Compound & Symmetry & System & Method & Remark & Result & experiment \\
\hline
cubic intermetallic Fe3Ir & Pm-3n, No. 223 & - & SevenNet-0 (machine-learned potential) & - & Hill-averaged shear modulus G_H 31.22 GPa; Hill-averaged Young's modulus 89.67 GPa; elastic stiffness c11 338.1 GPa; elastic stiffness c12 181.6 GPa; elastic stiffness c44 14.99 GPa; isotropic Poisson ratio (VRH) 0.436 & - \\
hexagonal intermetallic TiAl & P63/mmc, No. 194 & - & HSE06 & - & calculated energy band gap 0.00 eV & TiAl (P4/mmm): band gap 0 eV (metallic, no gap) \\
orthorhombic Be2CdS2Se & Imm2, No. 44 & - & vdW-DF3-opt2 & - & heat of formation -0.91 eV/atom & - \\
Au2AgZn & P4/mmm & at 12 GPa & HSE06 & - & mean atomic volume 15.4 Å3/atom & - \\
tetragonal intermetallic Mg2PtRhCu4 & I4/mmm, No. 139 & - & RPA@r2SCAN & - & enthalpy of mixing ΔH_mix from the P4/mmm end members MgRhCu2 and MgPtCu2 10.71 meV/atom & - \\
monoclinic Br4Se4TiZr & C2, No. 5 & - & r2SCAN+D3(BJ) & - & avg. 1NN shell distance (Se site) 2.303 Å & - \\
Na2MgSnTe4 & P2/m & - & SCAN+rVV10 & doubtful: it includes the strain energy of another functional's geometry & heat of formation -0.67 eV/atom & - \\
trigonal zirconium niobium aluminum carbide ZrNb3Al2C2 & P3m1, No. 156 & - & PBEsol & - & bulk resistivity at room temperature 28.5 μΩ-cm & - \\
trigonal GeSi7 & P3m1, No. 156 & biaxially strained by -1.5% in the (10-10) plane & OFR2 & - & strain-induced change in total energy 6.545 meV/atom; average in-plane stress (tensile positive) -3.382 GPa & - \\
rhombohedral As2In4NP & R3m, No. 160 & uniaxial [1-100] strain of +1% & LDA & - & mean atomic volume 23.7 Å3/atom & - \\
trigonal Mg2STe & P3m1, No. 156 & biaxially strained by +2.25% in the (0001) plane & PET-OMAD-S (machine-learned potential) & - & strain-induced change in total energy 5.415 meV/atom; average in-plane stress (tensile positive) 1.377 GPa & - \\
monoclinic sodium lithium platinum oxide Na2Li2PtO4 & C2/m, No. 12 & - & PBEsol & - & heat of formation -1.41 eV/atom & - \\
rhombohedral cadmium magnesium sulfide CdMg6S7 & R3m, No. 160 & - & PBEsol & - & elastic stiffness c13 39.85 GPa; elastic stiffness c33 94.30 GPa; elastic stiffness c44 15.65 GPa; isotropic Poisson ratio (VRH) 0.359; v_L (polycrystal) 5.729 km s⁻¹; S-wave velocity of the polycrystalline material 2.684 km s⁻¹ & - \\
orthorhombic KSSeTl & Ima2, No. 46 & - & LDA & - & hole conductivity effective mass (directional harmonic mean) 0.928 m_e & - \\
trigonal aluminum lead oxide AlPbO3 & P-31m, No. 162 & - & HSE06 & - & calculated energy band gap 1.44 eV & - \\
Ta4GeSiN2 & P-6m2 & - & PBEsol & - & elastic stiffness c33 344.6 GPa; elastic stiffness c44 174.9 GPa; isotropic Poisson ratio (VRH) 0.344; v_L (polycrystal) 5.156 km s⁻¹; S-wave velocity of the polycrystalline material 2.516 km s⁻¹; θ_D^el 353.2 K & - \\
monoclinic GeMoSi3V & Cm, No. 8 & - & PBEsol & - & average DOS within approximately ±0.4 eV of the Fermi level 0.339 states/eV per atom; Hill-averaged shear modulus G_H 153.2 GPa; Hill-averaged Young's modulus 362.5 GPa; max. Γ phonon freq. (computed cell) 401.3 cm-1; enthalpy of mixing ΔH_mix from the C2/m end members VMoSi4 and VMoGe4 17.22 meV/atom; isotropic Poisson ratio (VRH) 0.183 & - \\
CaGa2Se2Te2 & Cccm & - & rev-vdW-DF2 & - & heat of formation -0.86 eV/atom & - \\
ZrSSe & P21/m & - & DD-r2SCANH & - & calculated smallest direct gap 1.690 eV & - \\
tetragonal cesium silver magnesium telluride CsAgMgTe2 & I-4m2, No. 119 & uniaxial [100] strain of -1.5% & r2SCAN & - & strain-induced change in total energy 1.071 meV/atom; applied uniaxial stress (σ > 0 for tension) -0.673 GPa & - \\
rhombohedral titanium manganese boride Ti2MnB6 & R-3m, No. 166 & - & PBEsol & - & average DOS within approximately ±0.2 eV of the Fermi level 0.468 states/eV per atom; DOS spin polarization near E_F 42.04 %; Hill-averaged shear modulus G_H 215.0 GPa; Hill-averaged Young's modulus 499.5 GPa; elastic stiffness c11 613.6 GPa; elastic stiffness c12 103.7 GPa & - \\
MgCu2B2 & I4/mmm & - & TM & - & mean atomic volume 10.4 Å3/atom & - \\
cubic AlSb & - & external pressure of 1 GPa & GLLB-SC & - & calculated energy band gap 2.02 eV & AlSb (F-43m) at ambient pressure: band gap 1.63 eV (300 K) \\
monoclinic GaLiSSe & Cm, No. 8 & - & PBE0-1/3 & - & calculated energy band gap 2.85 eV & - \\